Calculated properties

Crystal	Space group	System	Functional	Remark	Result	expt.
Sn$_{4}$GeSi$_{3}$	R3m	sheared by +4.5% between the [1$\bar{1}$00] and [0001] axes	SevenNet-l3i5 (machine-learned potential)	without LO-TO splitting	highest phonon wavenumber at q = 0 (without LO–TO splitting) 400 1/cm	-
B$_{3}$As$_{2}$Sb	P3m1	-	r2SCAN	-	bulk modulus B 125 GPa	-
intermetallic Nb$_{2}$PtPd	P4/mmm	-	optB88-vdW	-	cell volume per atom 16.4 Å³ per atom	-
InAl$_{2}$GaP$_{3}$As	Amm2	-	AM05	-	cell volume per atom 22.5 Å³ per atom	-
Sc$_{2}$SbSe	R3m	-	PET-MAD-S 1.6 (machine-learned potential)	-	G$_{VRH}$ 41.56 GPa; Young's modulus (Voigt–Reuss–Hill average) 104.8 GPa; elastic tensor component C$_{11}$ 122.9 GPa; elastic tensor component C$_{12}$ 35.89 GPa; elastic tensor component C$_{13}$ 52.44 GPa; elastic tensor component C$_{33}$ 135.9 GPa	-
NaCl-type baria	-	under 2 GPa pressure	rigid-ion Morse (force field)	-	cell volume per atom 20.1 Å³ per atom	-
1T-NbTe2	P-3m1	-	r²SCAN+D3(BJ)	without LO-TO splitting	highest phonon wavenumber at q = 0 (without LO–TO splitting) 265 1/cm	NbTe2 (monoclinic distorted 1T, C2/m): highest zone-centre phonon 254.1 cm⁻¹ (Raman spectroscopy)
BaPbSe$_{2}$ (barium lead selenide)	P6$_{3}$/mmc	with the lattice vectors of BaCaSe$_{2}$	PBEsol	without LO-TO splitting	highest phonon wavenumber at q = 0 (without LO–TO splitting) 180 1/cm	-